How well do first-principles methods describe C10H9N3O2 (P21)?

Volume. Calculations give 9.32 Å³/atom with r²SCAN+rVV10. In the lab it is 9.95 Å³/atom (298 K, diffraction).